{"formula": "Cu2InGaS4", "sg": "I-4", "xc": "TASK", "calculated smallest direct gap [eV]": 2.804}
{"formula": "Zn2SSe", "sg": "I-42d", "case": "-0.5% biaxial strain in the (110) plane", "xc": "DFT (PBEsol)", "calculated smallest direct gap [eV]": 1.636}
{"formula": "ScAl2N3", "sg": "Imm2", "xc": "DSH", "calculated smallest direct gap [eV]": 4.483}
{"formula": "Pb4SSe2Te", "sg": "P2/m", "case": "-1.6% biaxial strain in the (001) plane", "xc": "HISS+SOC", "remark": "doubtful: the gap is so narrow that the bands may be crossed or inverted", "calculated smallest direct gap [eV]": 0.159}
{"formula": "pyrite-type GeN2", "sg": "Pa-3", "case": "15 GPa", "xc": "HSE06 hybrid DFT", "calculated smallest direct gap [eV]": 5.055}
{"formula": "B4N2PAs", "sg": "P3m1", "case": "applied [11-20]–[0001] shear of +0.75%", "xc": "HSE06 hybrid DFT", "remark": "doubtful", "calculated smallest direct gap [eV]": 0.605}
{"formula": "HfO2", "sg": "P42/nmc", "case": "+1.8% shear strain between [001] and [110]", "observed": "unstrained HfO2 (monoclinic, P21/c): smallest direct gap = 5.61 eV (powder, 300 K, diffuse reflectance)", "xc": "HSE06 hybrid DFT", "calculated smallest direct gap [eV]": 6.422, "energy relative to the unstrained cell [meV/atom]": 0.253, "shear stress [GPa]": 0.406}
{"formula": "Pb3SnSe3Te", "sg": "R3m", "xc": "B1WC", "calculated smallest direct gap [eV]": 0.762}
{"formula": "layered perovskite Rb2MgF4", "xc": "DD-PBE0", "remark": "doubtful: the differences between the cells may be largely numerical noise or rounding", "calculated smallest direct gap [eV]": 12.08}
{"formula": "Cs2LiIrCl6", "sg": "P-3m1", "xc": "GW (G₀W₀@HSE06)", "calculated smallest direct gap [eV]": 5.024}
{"formula": "AlSCl", "sg": "R3m", "xc": "HSE06+D3(BJ)", "calculated smallest direct gap [eV]": 5.211}
{"formula": "In3GaP2As2", "sg": "Amm2", "xc": "HSE06 hybrid DFT", "calculated smallest direct gap [eV]": 0.773}
{"formula": "CsNa2CuO2", "sg": "I4/mmm", "xc": "GAM", "calculated smallest direct gap [eV]": 1.945}
{"formula": "CuAlTe2", "sg": "I-42d", "observed": "band gap = 2.06 eV", "xc": "r2SCAN meta-GGA", "calculated smallest direct gap [eV]": 1.721}
{"formula": "InAlSb2", "sg": "P-4m2", "case": "3 GPa", "xc": "HSE06 hybrid DFT", "calculated smallest direct gap [eV]": 1.600}
{"formula": "Cd2Zn5S4Se3", "sg": "R3m", "xc": "r2SCAN meta-GGA", "calculated smallest direct gap [eV]": 1.191}